Calculated properties

compound; space group; method; remark; result; expt.
rhombohedral Au₃In₃P₄; R3m, #160; r²SCAN+rVV10; -; volume 22.7 Å³/atom; -
monoclinic Mg₂ZrBr₆; P2₁/m, #11; HSE06; -; calculated band gap 0.85 eV; -
tetragonal titanium dioxide; P4₂/nmc, #137; HSE06; -; calculated band gap 4.06 eV; TiO2 (I41/amd): optical gap = 3.2 eV (the edge, not the first allowed direct transition, at room temperature, by optical absorption)
tetragonal InGa₄BiSb₄; I-4, #82; HSE06; -; calculated band gap 0.30 eV; -
rhombohedral Na₂TmScO₄; R-3m, #166; HSE06; 4f levels left out; calculated least direct gap 6.31 eV; -
orthorhombic CaPd₃P; Aea2, #41; r²SCAN+rVV10; -; magnetic moment 0.00 μB/atom; -
orthorhombic potassium cuprate(III); Cmcm, #63; r²SCAN+rVV10; -; calculated least direct gap 1.66 eV; -
orthorhombic ZnPt(CN)₂; Cmcm, #63; PBEsol; -; formation energy 0.18 eV/atom; -
rhombohedral YZnPO; R-3m, #166; r2SCAN; -; "shear modulus 62 GPa; Young's modulus 156 GPa"; -
C-type AlP3O9; Cc; r²SCAN+rVV10; -; formation energy -2.59 eV/atom; -
tetragonal ThSn₂O₄; I4/mmm, #139; r2SCAN; -; "density 7.50 g/cm³; energy above competing phases 72 meV/atom; cohesive energy 5.93 eV/atom"; -
tetragonal BeB₂O₄; I-42d, #122; HSE06; -; volume 6.5 Å³/atom; -
U3Co9Ge2B4; P6/mmm; r2SCAN; -; volume 11.8 Å³/atom; -
orthorhombic Lu₂Ni₂Pb; Immm, #71; r2SCAN; -; formation energy -0.43 eV/atom; -
cubic rubidium sesquioxide; I-43d, #220; PBE; -; volume 20.7 Å³/atom; volume = 20.03 Å³/atom (diffraction)
cubic LiTi₂Tc; Fm-3m, #225; r2SCAN; -; magnetic moment 0.00 μB/atom; -
Na2CoO3; Cmc21; HSE06; -; magnetic moment 0.00 μB/atom; -
Cu3FeCl6; R-3; r²SCAN+rVV10; -; magnetic moment 0.00 μB/atom; -
orthorhombic CrMnB₂; Pmc2₁, #26; PBE; -; "largest atomic moment 1.71 μB; magnetisation 0.77 T; size of the spin polarisation at Fermi level 12 %; lead of parallel spins over the best other order 18 meV per magnetic atom"; -
tetragonal UCo₂Si₂; I4/mmm, #139; r2SCAN; -; "density 9.26 g/cm³; energy above competing phases -112 meV/atom; cohesive energy 5.47 eV/atom; states at Fermi level 0.55 per eV per atom"; -
cubic K₂Pb₂Se₃; I2₁3, #199; PBEsol, harmonic; -; "lowest optical phonon at Γ (negative if imaginary) by PBEsol -15 cm⁻¹; highest phonon at Γ without the LO shift by PBEsol 148 cm⁻¹; lowest phonon among the waves that double the cell (negative if imaginary) by PBEsol -36 cm⁻¹; most imaginary phonon (negative, or 0 if there is none) by PBEsol -36 cm⁻¹; top of the phonon spectrum by PBEsol 161 cm⁻¹"; -
tetragonal strontium fluoroberyllate; I4₁/a, #88; HSE06; -; calculated least direct gap 10.09 eV; -
tetragonal RhNbO₄; P-42₁m, #113; r2SCAN; -; calculated least direct gap 1.51 eV; -
monoclinic SbPH₃Cl₃; P2₁/m, #11; r²SCAN+D4; -; magnetic moment 0.00 μB/atom; -
CaLuRu4Ge4; P4/mmm; r2SCAN; -; magnetic moment 0.00 μB/atom; -
tetragonal Zr₃Ir; I-42m, #121; PBE; -; magnetic moment 0.00 μB/atom; -
KAl3P2S2; P-4m2; r²SCANh; -; magnetic moment 0.00 μB/atom; -
cubic Li₆TaNbS₈; F-43m, #216; HSE06; -; calculated band gap 3.91 eV; -
cubic magnesium hexafluorogermanate; Fm-3m, #225; r2SCAN; -; formation energy -3.13 eV/atom; -
rhombohedral Li₅Ca₃MnN₆; R3, #146; r2SCAN; -; calculated band gap 0.74 eV; -
cubic Ti₃WC; Pm-3m, #221; r2SCAN; -; magnetic moment 0.00 μB/atom; -
tetragonal UMn₂N; P4/nmm, #129; r²SCAN+rVV10; -; "largest atomic moment 3.97 μB; magnetisation 0.55 T; size of the spin polarisation at Fermi level 41 %"; -